## B1 Cr1 Ti1 in P-62m, no. 189
rev-vdW-DF2 results
mean density of states in a window of roughly ±0.2 eV centred on E<sub>F</sub>: 0.814 states/eV per atom
near-E<sub>F</sub> spin polarization: 45.57 %
highest spin magnetic moment among all atomic sites: 0.790 μB

## 21R-silicon carbide
revPBE results
remark: doubtful: it includes the strain energy of another functional's geometry
E<sub>f</sub>: -0.3 eV/atom
measured: SiC (β, cubic, F-43m): formation enthalpy -65.3 kJ/mol (298 K)

## 4H-silver in P6<sub>3</sub>/mmc, no. 194, P63/mmc before relaxation
rSCAN results
remark: doubtful: it includes the strain energy of another functional's geometry
E − E<sub>fcc</sub>: 3.63 meV per atom

## C4 Pd1 Pt1 Rb4 in P-3m1, no. 164, (0001) biaxial strain, ε<sub>∥</sub> = +3%, ε<sub>⊥</sub> = 0
PET-MAD-S 1.6 (machine-learned potential) results
remark: without LO-TO splitting
highest Γ-point phonon frequency: 1803 cm^-1

## MnFe2Ni3 in Pmma, -0.75% uniaxial strain along [001]
DFT (PBE) results
unit cell dimension a: 5.096 Å
b: 2.561 Å
cell parameter along the c axis: 10.64 Å
theoretical density: 8.198 g/cm3
average nearest-neighbor distance ⟨d<sub>NN</sub>⟩: 2.525 Å
shortest Mn nearest-neighbour distance: 2.539 Å

## Al1 F6 K1 Rb2 in Fm-3m, no. 225
PBEsol+D3 results
average volume per atom: 16 Å3/atom

## Ta2WN3 in P-6, -0.75% uniaxial strain along [0001]
DFT (PBE) results
⟨ε<sub>⊥</sub>⟩: 0.209 %

## Al1 In1 Se3 in P6<sub>3</sub>/mmc, no. 194
DFT (PBEsol) results
B<sub>0</sub>: 64 GPa

## Co3 Cu3 Hg1 Ni1 in P-6m2, no. 187
DFT (PBE) results
mean density of states in a window of roughly ±0.2 eV centred on E<sub>F</sub>: 0.878 states/eV per atom
near-E<sub>F</sub> spin polarization: -57.87 %
highest spin magnetic moment among all atomic sites: 1.541 μB

## wurtzite gallium phosphide, (10-10) in-plane biaxial strain of -0.8%
DFT (PBEsol) results
reciprocal of the direction-averaged inverse hole effective mass: 0.253 m₀
strain energy E<sub>s</sub>: 1.588 meV per atom
average in-plane stress (tensile positive): -1.486 GPa
measured: unstrained GaP (F-43m): hole mass 0.67 m_e (300 K)

## WMoTe4, sheet
HSE06@PBE results
E<sub>vac</sub> − E<sub>CBM</sub>: 3.2 eV

## Al3 N1 P2 in Cmc2<sub>1</sub>, no. 36
DFT (PBEsol) results
reciprocal of the direction-averaged inverse hole effective mass: 0.574 m₀
isotropic shear modulus μ (Hill approximation): 56.46 GPa
E<sub>VRH</sub>: 145.4 GPa
ν (Hill average): 0.288
Vickers hardness predicted by an empirical model: 8.525 GPa

## Hf1 O9 Pb3 Zr2 in Cmmm, no. 65
DFT (PBEsol) results
calculated min. direct gap: 2.354 eV

## La1 Mg1 O4 Sc1 in I4mm, no. 107
mBJ results
remark: doubtful
reciprocal of the direction-averaged inverse hole effective mass: 2.622 m₀

## indium antimonide in F-43m, no. 216, fixed GaSb cell
DFT (PBE) results
B<sub>0</sub>: 87 GPa
measured: unstrained InSb (F-43m): bulk modulus 46.9 GPa (298 K, from single-crystal elastic constants)

## sodium hexafluoroindate in Fm-3m, no. 225, at 5 GPa
HSE06@PBE results
calculated min. direct gap: 7.152 eV

## Ni in Fm-3m
rSCAN results
mean density of states in a window of roughly ±0.2 eV centred on E<sub>F</sub>: 1.386 states/eV per atom
mean magnitude of the group velocity on the Fermi surface: 3.300 10⁵ m/s
near-E<sub>F</sub> spin polarization: -79.82 %
highest spin magnetic moment among all atomic sites: 0.755 μB
measured: ordered moment 0.62 μB (for Ni, neutron scattering)

## Nb1 Si8 Ti4 Zr3 in Pmm2, no. 25, (001) in-plane biaxial strain of -0.8%
MACE-MPA-0 (machine-learned potential) results
strain energy E<sub>s</sub>: 1.903 meV per atom
average in-plane stress (tensile positive): -2.408 GPa

## SnSi2C3 in I-4m2
DFT-LDA results
reciprocal of the direction-averaged inverse hole effective mass: 0.471 m₀
isotropic shear modulus μ (Hill approximation): 155.6 GPa
E<sub>VRH</sub>: 369.8 GPa
elastic tensor component C<sub>11</sub>: 442.8 GPa
elastic tensor component C<sub>12</sub>: 28.49 GPa

## manganese disulfide in Pnnm, no. 58
DFT-LDA results
remark: not the ground state; doubtful: it includes the strain energy of another functional's geometry
E<sub>f</sub>: -0.8 eV/atom
measured: MnS2 (Pa-3): formation enthalpy -53.5 kcal/mol (298 K)

## Cd2SSe in P-4m2, -1% uniaxial strain along [100]
DFT (PBEsol) results
average volume per atom: 26 Å3/atom

## ZrS2, sheet
DFT (PBEsol) results
calculated min. direct gap: 1.626 eV

## Al2O3 in R3m, +2.4% uniaxial strain along [0001], other dimensions held
DFT (PBEsol) results
remark: without LO-TO splitting
highest Γ-point phonon frequency: 856 cm^-1
measured: unstrained Al2O3 (corundum, R-3c): highest zone-centre phonon 751 cm⁻¹ (ceramic, Raman backscattering)

## Ge1 O4 Ti1 in F-43m, no. 216, fixed GeSiO<sub>4</sub> cell
DFT (r2SCAN) results
elastic tensor component C<sub>11</sub>: 214.9 GPa
elastic tensor component C<sub>12</sub>: 234.8 GPa
elastic tensor component C<sub>44</sub>: -17.45 GPa

## S1 Sb2 Se1 Te1 in R3m, no. 160, (0001) in-plane biaxial strain of -2.25%
PET-MAD-S 1.6+D3(BJ) (machine-learned potential) results
remark: without LO-TO splitting
highest Γ-point phonon frequency: 216 cm^-1

## Cs3 F5 Ni1 in P4/mbm, no. 127
PBE+U results
E<sub>f</sub>: -2.6 eV/atom

## Mo1 Re1 Te4, two-dimensional (2D) nanosheet
DFT (PBEsol) results
E<sub>vac</sub> − E<sub>F</sub>: 4.4 eV

## GaScO3 in R-3c
WC results
remark: without LO-TO splitting
highest Γ-point phonon frequency: 641 cm^-1

## Pb4S2SeTe in R3m
hybrid DFT (HSE06) results
calculated band gap: 0.8 eV

## Zn2SSe in R3m, +1.6% uniaxial strain along [0001], other dimensions held
DFT (PBEsol) results
static dielectric constant ε<sub>0</sub>: 10

## InScO3 in R3c
DFT (PBE) results
electron band mass: 0.40 m₀

## Re1 S2 Se2 Ti1 in P-6m2, no. 187, at 6 GPa
PBE+D3(BJ) results
unit cell dimension a: 3.247 Å
cell parameter along the c axis: 11.42 Å
theoretical density: 7.267 g/cm3
average nearest-neighbor distance ⟨d<sub>NN</sub>⟩: 2.441 Å
⟨d<sub>NN</sub>⟩ (Ti site, 6-fold coordination): 2.497 Å